Simulation summary

Compound & Symmetry & observed & Theory & Remark & Result \\
\hline
orthorhombic Ca$_{2}$RhIrZn & Imm2, no. 44 & - & r2SCAN & - & volume magnetization μ$_{0M}$ 0.064 T; spin polarization at the Fermi level -24 % \\
tetragonal Ta$_{2}$NiRu & I4/mmm, no. 139 & - & r2SCAN & - & reflectance (λ = 450 nm) 58 %; reflectance (λ = 550 nm) 60 %; reflectance (λ = 633 nm) 60 %; reflectance (λ = 650 nm) 59 % \\
rhombohedral YCuSc$_{4}$S$_{8}$ & R3m, no. 160 & - & r2SCAN & - & hydrostatic pressure coefficient of the energy gap -7.2 meV/GPa; calculated band-gap deformation potential dE_g/d ln V 0.54 eV; calculated hydrostatic deformation potential of the lowest direct gap (dE/d ln V) 0.54 eV; B 74.8 GPa \\
trigonal MgSe$_{2}$O$_{6}$F$_{2}$ & P$\bar{3}$, no. 147 & - & r²SCAN+rVV10 & - & number of electrons in occupied 4p states per Se atom 1.4; VBM-referenced center of mass of the occupied Se 4p partial DOS -5.10 eV; number of electrons in occupied 2p states per O atom 4.9; VBM-referenced center of mass of the occupied O 2p partial DOS -1.78 eV; number of electrons in occupied 2p states per F atom 5.4; VBM-referenced center of mass of the occupied F 2p partial DOS -3.63 eV \\
monoclinic LiV$_{2}$O$_{3}$(PO$_{4}$) & P2$_{1}$, no. 4 & - & r²SCAN+U & - & volume magnetization μ$_{0M}$ 0.20 T \\
trigonal K$_{2}$Li$_{4}$UO$_{6}$ & P$\bar{3}$m1, no. 164 & - & r2SCAN & - & calculated minimum direct band gap with spin-orbit coupling 2.14 eV \\
orthorhombic Pd$_{6}$Au$_{5}$S & Immm, no. 71 & - & r2SCAN & - & ε′(633 nm) -6.4; ε$_{2}$ at 633 nm 21 \\
tetragonal Cs$_{2}$AgF$_{4}$ & I4/mmm, no. 139 & Cs2AgF4 (K2NiF4-type layered perovskite, Cmce): saturation moment per atom = 0.1143 μB (powder, 5 K, field-magnetization scan) & r2SCAN & - & volume magnetization μ$_{0M}$ 0.080 T; spin polarization at the Fermi level -96 % \\
CsCl-type ThAs & - & - & r2SCAN & - & Th 6d partial density of states at the Fermi level per eV per Th atom 0.73; Th 5f partial density of states at the Fermi level per eV per Th atom 0.16; As 4s partial density of states at the Fermi level per eV per As atom 0.001; As 4p partial density of states at the Fermi level per eV per As atom 0.076 \\
KTlReF6 & P-31c & - & r2SCAN & - & N$_{v}$ at 300 K 2.1e+20 cm⁻³; valence-band separation E$_{v1}$ − E$_{v2}$ within the VBM spin channel 0.02 eV; depth of the opposite-spin valence-band top below the VBM 2.40 eV \\
orthorhombic CsAgPuSe$_{3}$ & Cmcm, no. 63 & - & r²SCAN+rVV10 & - & effective mass of electrons along the crystallographic a axis 3.8 m_e; m$_{e}$* along c 14 m_e \\
monoclinic Ba$_{2}$MnO$_{3}$ & C2/c, no. 15 & - & r²SCAN+U & - & CBM effective mass 1.50 m_e \\
monoclinic RuSbP & P2$_{1}$/c, no. 14 & - & r2SCAN & - & number of electrons in occupied 4d states per Ru atom 7.5; occupied Ru 4d band center relative to the Fermi level -2.52 eV; number of electrons in occupied 5s states per Sb atom 1.7; occupied Sb 5s band center relative to the Fermi level -8.97 eV; number of electrons in occupied 5p states per Sb atom 3.1; occupied Sb 5p band center relative to the Fermi level -3.02 eV \\
tetragonal Pt$_{9}$In$_{2}$Sb & P4/mmm, no. 123 & - & r2SCAN & - & absorptive part of the interband relative permittivity at 3 eV 19; absorptive part of the interband relative permittivity at 5 eV 7.0 \\
tetragonal La$_{2}$Co$_{3}$RuAs$_{4}$ & P$\bar{4}$m2, no. 115 & - & r2SCAN & - & ρλ along the worst axis 55.5 ×10⁻¹⁶ Ω m² \\
triclinic C$_{5}$H$_{5}$BF$_{3}$NO & P$\bar{1}$, no. 2 & - & r²SCAN+rVV10 & - & ΔH$_{f}$ -0.94 eV per atom \\
monoclinic K$_{2}$USn$_{2}$S$_{6}$ & C2/m, no. 12 & - & r²SCAN+rVV10 & - & electric field gradient V$_{zz}$ at K -1.35 ×10²¹ V/m²; EFG asymmetry (K) 0.57; K quadrupolar coupling constant C$_{Q}$ (absolute value) 1.97 MHz; highest ν$_{NQR}$(K) 1.04 MHz; electric field gradient V$_{zz}$ at Sn 2.37 ×10²¹ V/m²; EFG asymmetry (Sn) 0.34 \\
Ba3CrN3 & Cmcm & - & r2SCAN & - & magnetic moment per atom 0.00 μB per atom \\
NiAs-type MnTe & - & - & r2SCAN & - & magnetic moment per atom 0.00 μB per atom \\
rhombohedral RbHoS$_{2}$ & R$\bar{3}$m, no. 166 & - & GW (G₀W₀@r²SCAN) & 4f levels left out & calculated electronic band gap 4.05 eV \\
tetragonal Ba$_{2}$Sb$_{4}$SiS$_{10}$ & P4$_{2}$/mbc, no. 135 & - & r²SCAN+rVV10 & - & atomic volume 25.6 A^3/atom \\
monoclinic Ca$_{3}$RuGa$_{3}$ & C2/m, no. 12 & - & r2SCAN & - & width of the photon-energy range with hyperbolic dispersion 0.00 eV; average interband ε₂ between 800 and 2500 nm 29 \\
monoclinic C$_{7}$H$_{2}$NBr$_{2}$Cl & P2$_{1}$/m, no. 11 & - & r²SCAN+rVV10 & - & C–H nearest-neighbor distance 1.08 angstrom; C–N nearest-neighbor distance 1.16 angstrom; shortest C–C bond length 1.38 angstrom; C–Cl nearest-neighbor distance 1.72 angstrom; C–Br nearest-neighbor distance 1.88 angstrom \\
hexagonal FeCoP & P$\bar{6}$2m, no. 189 & - & r2SCAN & - & CIELAB lightness L* 78; CIELAB a* 0.00; CIELAB b* (+ yellow, − blue) 0.00; chroma C* 0.00 \\